First-principles data

r²SCAN+U predicts that Ni3GeO5 [P21] has a volume per atom of 11.2 Å³/atom.

r²SCAN+rVV10 gives MgNb2RuSe6 [Pm] a volume per atom of 19.9 Å³/atom.

HSE06 hybrid DFT gives NiPtS2 [Pmna] a volume per atom of 17.3 Å³/atom.

HSE06 hybrid DFT predicts that VO [Pbcm] has a volume per atom of 9.8 Å³/atom. Experiment gives VO (Fm-3m) a volume of 8.57 Å³/atom (diffraction).

r2SCAN meta-GGA gives AgSbS2 [R-3m] a volume per atom of 21.3 Å³/atom. In experiments on AgSbS2 (C2/c), the volume is 23.17 Å³/atom (diffraction).

r²SCAN+U predicts that NaFeAl4O8 [P2/m] has a volume per atom of 9.7 Å³/atom.

r²SCAN+rVV10 gives La2CuMnO6 [P-1] a volume per atom of 11.6 Å³/atom.

r²SCAN+rVV10 gives Hf3S5 [P-1] a volume per atom of 20.6 Å³/atom.

r²SCAN+rVV10 predicts that gray As has a volume per atom of 21.9 Å³/atom. In experiments on it, the volume is 21.30 Å³/atom (4 K, diffraction).

r2SCAN meta-GGA gives TlPd2O3 [R-3m] a volume per atom of 15.8 Å³/atom.

r²SCAN+rVV10 gives CsMnAs [P4/nmm] a volume per atom of 28.2 Å³/atom.

r2SCAN meta-GGA predicts that Ba5CuC2O2 [Pm] has a volume per atom of 28.8 Å³/atom.

r2SCAN meta-GGA gives Sc2O3 [Pbcn] (nonmagnetic calculation) a volume per atom of 11.3 Å³/atom. As measured, Sc2O3 (Ia-3) has a volume of 11.89 Å³/atom (296 K, diffraction).

r2SCAN meta-GGA predicts that BiSbCl8 [Pnma] has a volume per atom of 32.2 Å³/atom.

r2SCAN meta-GGA gives Nb5B3 [Cmcm] a volume per atom of 13.1 Å³/atom.

r2SCAN meta-GGA predicts that LaAu2InO4 [P-1] has a volume per atom of 15.6 Å³/atom.

r2SCAN meta-GGA gives MgAl3O [P21/m] a volume per atom of 15.7 Å³/atom.

r2SCAN meta-GGA gives NiPd5Hg4 [P4/mmm] a volume per atom of 16.6 Å³/atom.

r2SCAN meta-GGA predicts that Mg3TaO5 [P1] has a volume per atom of 10.3 Å³/atom.

r2SCAN meta-GGA predicts that CrS [P63/mmc] has a volume per atom of 16.0 Å³/atom. Measurements on it find a volume of 14.81 Å³/atom (diffraction).

optB86b-vdW gives Ba3Sr2Pb2Te4 [R-3m] a volume per atom of 39.1 Å³/atom.

r2SCAN meta-GGA gives Mn4CoGe [Cmmm] a volume per atom of 13.6 Å³/atom.

r²SCAN+rVV10 predicts that CoSn3Sb3 [P1] has a volume per atom of 26.1 Å³/atom.

r2SCAN meta-GGA gives Pd2MnIn [Pmma] a volume per atom of 16.3 Å³/atom.

r²SCAN+rVV10 gives Ni2O(SO4)2·9H2O [P1] a volume per atom of 8.3 Å³/atom.

r²SCAN+rVV10 gives Y2Cu3As4 [P21/m] a volume per atom of 17.7 Å³/atom.

r²SCAN+rVV10 gives MgV2Se4 [C2/c] a volume per atom of 20.6 Å³/atom.

r²SCAN+rVV10 gives NaLi3Sr2S4 [P3m1] a volume per atom of 21.4 Å³/atom.

r²SCAN+U predicts that CaFe10O16 [C2221] has a volume per atom of 11.2 Å³/atom.

r2SCAN meta-GGA gives ScFePt2 [I4/mmm] a volume per atom of 15.5 Å³/atom.

r²SCAN+rVV10 gives Na15Sn4ReO18F2 [P-1] a volume per atom of 11.9 Å³/atom.

r²SCAN+U predicts that La3ScO6 [P21/m] (nonmagnetic calculation) has a volume per atom of 15.0 Å³/atom.